{"compound": "hexagonal KYPt2As2", "space_group": "P63/mmc", "method": "r²SCAN", "shear modulus [GPa]": 27, "Young's modulus [GPa]": 70}
{"compound": "monoclinic Ba2Ca(BO3)2", "space_group": "C2/m", "method": "AFQMC on cohesion (against r2SCAN)", "correction by AFQMC to the cohesive energy [eV per atom]": -0.08}
{"compound": "G-phase Nb6Co16Si7", "method": "r²SCAN", "density [g/cm³]": 8.10, "energy above competing phases [meV/atom]": -6, "cohesive energy [eV/atom]": 5.53, "states at Fermi level [per eV per atom]": 0.63}
{"compound": "TiIn", "space_group": "P4/mmm", "method": "r²SCAN", "volume [Å³ per atom]": 18.9}
{"compound": "CeFe2CP", "space_group": "Cmcm", "method": "r²SCAN", "net moment [μB per atom]": 0.00}
{"compound": "hexagonal LaPtSn", "space_group": "P-6m2", "method": "r²SCAN", "energy of formation [eV per atom]": -1.11}
{"compound": "tetragonal CsReCl4", "space_group": "I4/mcm", "method": "r2SCAN+rVV10", "largest altermagnetic splitting [eV]": 0.12, "mean altermagnetic splitting [eV]": 0.027, "lead of the best altermagnetic order over the best other [meV per magnetic atom]": 0.5}
{"compound": "Ra2Ba2SbI5", "space_group": "Immm", "method": "r2SCAN+rVV10", "volume [Å³ per atom]": 49.2}
{"compound": "orthorhombic HfNbF3", "space_group": "Pmmm", "method": "r²SCAN", "net moment [μB per atom]": 0.00}
{"compound": "3R-Lu2CCl2", "method": "r²SCAN", "electronic permittivity by r2SCAN": 6.50}
{"compound": "hexagonal CsCrF4", "space_group": "P-62m", "method": "r2SCAN+U+rVV10", "volume [Å³ per atom]": 16.8, "measured": "volume = 17.28 Å³/atom (293 K, diffraction)"}
{"compound": "monoclinic BeW3N6", "space_group": "Pm", "method": "r²SCAN", "volume [Å³ per atom]": 9.3}
{"compound": "tetragonal barium triselenide (BaSe3)", "space_group": "P-421m", "method": "r2SCAN+rVV10", "volume [Å³ per atom]": 28.2, "measured": "volume = 28.15 Å³/atom (diffraction)"}
{"compound": "Ce3Ni2B2N3", "space_group": "I4/mmm", "method": "GGA-PBE", "net moment [μB per atom]": 0.00}
{"compound": "rhombohedral Cs3Pb3Bi", "space_group": "R3c", "method": "r2SCAN with spin-orbit coupling", "spin splitting at the valence edge in r2SCAN [meV]": 85, "Rashba coefficient of the valence edge in r2SCAN [eV Å]": 0.56, "spin splitting at the conduction edge in r2SCAN [meV]": 163, "Rashba coefficient of the conduction edge in r2SCAN [eV Å]": 0.53, "share of the conduction edge's spins on one axis in r2SCAN [%]": 50}
{"compound": "trigonal Na3GdO3", "space_group": "P-31m", "method": "r²SCAN", "largest atomic moment [μB]": 6.88, "magnetisation [T]": 0.00, "lead of parallel spins over the best other order [meV per magnetic atom]": -3}
{"compound": "tetragonal VWPt2", "space_group": "P4/mmm", "method": "r²SCAN", "bulk modulus [GPa]": 274}
{"compound": "orthorhombic Ca3La3Sb4", "space_group": "Amm2", "method": "r²SCAN", "density [g/cm³]": 5.25, "cohesive energy [eV/atom]": 4.05, "states at Fermi level [per eV per atom]": 0.499}
{"compound": "triclinic Cu4V2O9", "space_group": "P-1", "method": "r²SCAN", "largest atomic moment [μB]": 0.45, "magnetisation [T]": 0.00, "lead of parallel spins over the best other order [meV per magnetic atom]": -284}
{"compound": "monoclinic BiOsSe", "space_group": "P21/c", "method": "HSE06", "theoretical least direct gap [eV]": 1.44}
{"compound": "tetragonal trilithium niobate (Li3NbO4)", "space_group": "I-42m", "system": "spin-paired calculation", "method": "r²SCAN", "density [g/cm³]": 3.26, "cohesive energy [eV/atom]": 5.40}
{"compound": "SrScO(BO3)", "space_group": "Pnma", "method": "r²SCAN", "net moment [μB per atom]": 0.00}
{"compound": "monoclinic AgCr3O8", "space_group": "C2/m", "method": "r2SCAN+U", "density [g/cm³]": 4.07, "energy above competing phases [meV/atom]": -17}
{"compound": "(112) tetragonal YAu2Ga2 surface", "space_group": "I4/mmm", "method": "r²SCAN", "work function [eV]": 3.94}
{"compound": "trigonal NaLi2YSb2", "space_group": "P-3m1", "method": "HSE06", "theoretical least direct gap [eV]": 1.30, "theoretical band gap with spin-orbit coupling [eV]": 0.20, "density [g/cm³]": 4.51, "energy above competing phases [meV/atom]": 2}
{"compound": "orthorhombic ZnMn2F6", "space_group": "Pbcn", "method": "r²SCAN", "net moment [μB per atom]": 0.00}
{"compound": "rhombohedral Cs2Rb2BeP2", "space_group": "R-3m", "method": "r2SCAN+rVV10", "net moment [μB per atom]": 0.00}
{"compound": "trigonal Cs5Au7As4", "space_group": "P-3m1", "method": "r²SCAN", "energy of formation [eV per atom]": -0.53}
{"compound": "tetragonal LaAlCO", "space_group": "P4/nmm", "method": "r2SCAN+D4", "energy of formation [eV per atom]": -1.51}
{"compound": "K2TeO3", "space_group": "P63", "method": "GGA-PBE", "theoretical band gap [eV]": 3.82}
{"compound": "Pd2ZrGa", "space_group": "Fm-3m", "method": "r²SCAN", "shear modulus [GPa]": 8, "Young's modulus [GPa]": 22}
{"compound": "orthorhombic aluminum trifluoride (AlF3)", "space_group": "Cmmm", "method": "r²SCAN", "energy of formation [eV per atom]": -3.80, "measured": "AlF3 (R-3c): formation enthalpy = -1504 kJ/mol (298 K)"}